Simulation summary

Calculations on alpha-caesium chloride (Pm-3m, cubic) with r²SCAN yield an E_coh of 3.23 eV per atom. As measured, it has a cohesive energy of 3.27 eV per atom.
With PBE0, we obtain for NaBrO3 (sodium bromate) (P213, cubic) a cell volume per atom of 15.3 Å³ per atom. In the lab, it shows a volume of 15.09 Å³/atom (diffraction).
Calculations on LiBa4Ga5Se12 (P-421c, tetragonal) (structure relaxed with r2SCAN+rVV10) with r2SCANh yield a theoretical minimum direct band gap of 3.04 eV.
Calculations on demicheleite-(I) (BiSI) (Pnma) with r2SCAN0 yield a theoretical bandgap energy of 3.46 eV. As measured, BiSI (Pnma) has an optical gap of 1.64 eV (optical absorption).
With revTPSS, we obtain for hexagonal hafnium diboride a cell volume per atom of 9.8 Å³ per atom. In the lab, it shows a volume of 9.90 Å³/atom (diffraction).
Calculations on hexagonal InGaO3 (P63/mmc) with AM05 yield a cell volume per atom of 11.6 Å³ per atom. Experiment gives it a volume of 11.42 Å³/atom (diffraction).
With vdW-DF3-opt2, we obtain for triclinic cupric tungstate an isotropic shear modulus of 53.0 GPa, a tensile modulus (isotropic) of 137 GPa, an isotropic Poisson's ratio of 0.293, an elastic stiffness c11 of 174 GPa, an elastic stiffness c12 of 105 GPa and an elastic stiffness c13 of 98.5 GPa.
With vdW-DF-cx, we obtain for Mn2Mo3O8 (P63mc) a magnetic moment of 0.00 μ_B/atom.
With HSE06+D3, we obtain for CrB-type ZrPd a cell volume per atom of 18.0 Å³ per atom.
With RPBE, we obtain for TiCl4 (tetrachlorotitanium) (P21/c, monoclinic) (remark: it relaxed far from the starting structure) a cell length a of 11.711 Å, a b of 7.522 Å, a cell length c of 11.747 Å and a lattice angle β of 103.45 °.
Calculations on Ruddlesden-Popper Sr2TiO4 (I4/mmm) with GGA-PBEsol (remark: of the electrons alone, at long wavelengths) yield a refractive index n of 2.24 and an optical birefringence of 0.0662.
With LAK, we obtain for pyrite-type PtSb2 (Pa-3) an incompressibility of 92 GPa.